Simulation summary

| Compound | Space group | System | Functional | Average volume per atom [Å3/atom] | observed |
|---|---|---|---|---|---|
| trigonal Y$_2$O$_2$S | - | - | MACE-MPA-0 (machine-learned potential) | 16.7 | - |
| intermetallic Ti$_2$Ta$_2$NbCo$_5$ | P4/mmm, no. 123 | under biaxial strain of +1.5% in the (110) plane | PET-OMAD-S (machine-learned potential) | 13.3 | - |
| CsRbPtCl6 | F-43m | at 8 GPa | DFT-r2SCAN | 22.6 | - |
| Al2AsSb | R3m | -0.8% biaxial strain in the (0001) plane | PBE+D3 | 26.0 | - |
| InGa2AlSb4 | R3m | +2% biaxial strain in the (11-20) plane | LAK | 33.4 | - |
| ordered In$_{0.5}$Al$_{0.5}$P$_{0.5}$Sb$_{0.5}$ | R3m, no. 160 | under biaxial strain of +1.5% in the (0001) plane | DFT (LDA) | 27.0 | - |
| ordered GaP$_{0.375}$As$_{0.25}$Sb$_{0.375}$ | Pm, no. 6 | - | DFT (LDA) | 23.4 | - |
| Mo2Se3Te | P-3m1 | - | optB88-vdW | 22.9 | - |
| In$_3$AlGa$_2$P$_6$ (indium aluminum gallium phosphide) | P31m, no. 157 | under biaxial strain of +1% in the (0001) plane | PET-OMat-S (machine-learned potential) | 24.0 | - |
| ordered SrZr$_{0.5}$Ti$_{0.5}$O$_3$ | I4/m, no. 87 | - | PET-OMat-S (machine-learned potential) | 13.2 | - |
| LiCoPO$_4$ | I-4, no. 82 | - | PET-OMat-S (machine-learned potential) | 12.3 | LiCoPO4 (Pnma): volume = 10.09 Å³/atom (298 K, diffraction) |
| Sn$_3$PO$_4$F$_3$ | R3, no. 146 | - | DFT-PBE | 18.4 | volume = 17.34 Å³/atom (diffraction) |
| ordered Si$_{0.5}$Sn$_{0.5}$ | I-4m2, no. 119 | external pressure of 6 GPa | DFT-PBEsol | 19.6 | - |
| CuPt-ordered In$_{0.5}$Ga$_{0.5}$Sb | - | under biaxial strain of +2.4% in the (0001) plane | TPSS | 33.8 | - |
| AgCu$_3$O$_2$ (silver copper oxide) | R-3m, no. 166 | - | MACE-MPA-0+D3(BJ) (machine-learned potential) | 13.9 | - |
| RuPdGe (ruthenium palladium germanide) | P4/nmm, no. 129 | - | DFT-r2SCAN | 15.3 | - |